DFT results

Compound, Space group, Case, Theory, Remark, Result, measured
PbVGe2, P4/mmm, -, DFT-r2SCAN, -, magnetic moment per atom 0.42 μB/atom, -
LiAuCl2, R-3m, -, PBE+D3(BJ), -, calculated energy band gap 0.86 eV, -
trigonal Se, -, "(0001) biaxial strain, ε = +1%", MACE-MPA-0+D3(BJ) (machine-learned potential), -, lowest zone-center optical phonon frequency (negative if imaginary) 82.17 1/cm, -
HfNb2Mo3N6, P3m1, +3% uniaxial strain along [1-100], DFT-r2SCAN, -, a 2.970 Å; c-axis length 17.17 Å; ρ_calc 9.511 g/cm^3; average distance from each atom to its closest neighbor 2.209 Å; shortest Mo nearest-neighbour distance 2.191 Å; maximum first-shell bond length around molybdenum 2.225 Å, -
HfWMo2N4, P2/m, "[010], [100] shear strain component = +4.5%", PET-OMat-S (machine-learned potential), -, energy relative to the unstrained structure 9.466 meV atom⁻¹; shear stress τ 6.501 GPa, -
ZrRuSi, P-62m, -, PET-OMAD-S (machine-learned potential), -, average volume per atom 15.6 Å^3/atom, volume 15.78 Å³/atom (diffraction)
AgP2BiSe6, -, "sheet, -3% biaxial strain in its plane", PW91, doubtful, valence band maximum below the vacuum level 5.64 eV, -
WTiO4, Cmmm, -, PW91, -, N(E) within ~0.2 eV of E_F 0.628 states/eV per atom, -
Si6C, R3m, uniaxial strain ∥ [11-20]: -1.5%, GFN1-xTB (tight binding), -, N(E) within ~0.4 eV of E_F 0.088 states/eV per atom; energy relative to the unstrained structure -0.053 meV atom⁻¹; applied uniaxial stress (σ > 0 for tension) -0.307 GPa, -
AuC6, P6/mmm, -, CHGNet 0.3.0 (machine-learned potential), doubtful: it relaxed to a cell whose proportions differ from the given one's by over 8%, average volume per atom 13.8 Å^3/atom, -
Ca2Cr2O5, Pbam, +2% biaxial strain in the (001) plane, optB88-vdW, not the ground state, calculated energy band gap 0.00 eV, -
ZrGeSi4N8, Pm, -3.6% biaxial (001) strain at constant perpendicular cell length, GFN1-xTB (tight binding), doubtful, harmonic mean of the directional hole effective masses 2.263 m0, -
Fe2SbTe, P-6m2, -, DFT (LDA), -, N(E) within ~0.2 eV of E_F 0.839 states/eV per atom; average Fermi velocity 3.258 10⁵ m/s; spin polarization ratio near the Fermi energy -21.38 %; largest on-site spin moment 1.217 μB, -
Mn2PI, P-6m2, -, DFT-r2SCAN, not the ground state, magnetic moment per atom 2.13 μB/atom, -
ordered PbZr0.5Ti0.5O3, I4mm, under 5 GPa pressure, revTPSS, doubtful: it includes the strain energy of another functional's geometry, enthalpy with the P4/mmm phase taken as zero -22.30 meV atom⁻¹, -
ordered Hf0.25Ti0.75N, Pm-3m, -, r²SCAN+SOC, -, N(E) within ~0.2 eV of E_F 0.417 states/eV per atom, -
CrMoN2, Pmm2, -1.5% biaxial strain in the (001) plane, DFT-PBEsol, -, calculated energy band gap 0.00 eV, -
cubic BP, -, -, SCAN, -, E_form -0.50 eV/atom, "formation enthalpy -115 kJ/mol (give or take 0.024, from β-rhombohedral boron and white phosphorus, at 298 K, by fluorine combustion calorimetry)"
CuNiO2, P-4m2, -, DFT-PBE, doubtful: it includes the strain energy of another functional's geometry, E_form -0.68 eV/atom, -
TiWO5, Pmn21, -, DFT-PBE, -, harmonic mean of the directional hole effective masses 2.325 m0, -
ordered Sn0.2Si0.8C, Imm2, "(001) biaxial strain, ε = -0.5%", DFT-PBEsol, doubtful, average high-frequency dielectric constant 7.699; zero-frequency electronic refractive index (directional average) 2.775, -
macedonite (PbTiO3), -, uniaxial strain ∥ [001]: +3%, DFT-PBEsol, -, harmonic mean of the directional hole effective masses 0.490 m0; energy relative to the unstrained structure 0.329 meV atom⁻¹; applied uniaxial stress (σ > 0 for tension) 0.329 GPa, -
GaSe, -, "two-dimensional crystal, in-plane ε_xx = ε_yy = +1.6%", GLLB-SC, -, calculated minimum direct band gap 3.021 eV, -
Au2In, P63/mmc, -, DFT-PBE, -, N(E) within ~0.2 eV of E_F 0.285 states/eV per atom, -
ordered MgSn0.5Si0.5O3, R3, -, DFT-PBEsol, -, average volume per atom 10.0 Å^3/atom, -
BaNCSCl, P21/m, -, DFT-PBE, -, average volume per atom 24.3 Å^3/atom, volume 23.32 Å³/atom (diffraction)
ordered Sn0.25Ge0.25Si0.5O2, C2, "(100) biaxial strain, ε = -1.2%", DFT-PBE, -, a 7.327 Å; b-axis lattice constant 7.179 Å; c-axis length 7.269 Å; ρ_calc 3.261 g/cm^3; average distance from each atom to its closest neighbor 1.674 Å; shortest Si nearest-neighbour distance 1.636 Å, -
SrBiSi2, P4/mmm, under 0.5 GPa pressure, PBE+SOC, -, N(E) within ~0.2 eV of E_F 0.600 states/eV per atom, -
MoSeTe, -, two-dimensional crystal, DFT-PBE, doubtful, valence band maximum below the vacuum level 4.78 eV, -
ordered InAs0.2Sb0.8, P4/mmm, -, LAK, doubtful, N(E) within ~0.2 eV of E_F 0.444 states/eV per atom, -
Ni4AgAuSn2, P4/mmm, "(001) biaxial strain, ε = -1.5%", DFT-PBE, -, average volume per atom 14.8 Å^3/atom, -
GaBP2, R3m, uniaxial strain ∥ [0001]: +0.5%, DFT-PBEsol, -, lowest zone-center optical phonon frequency (negative if imaginary) 124.3 1/cm, -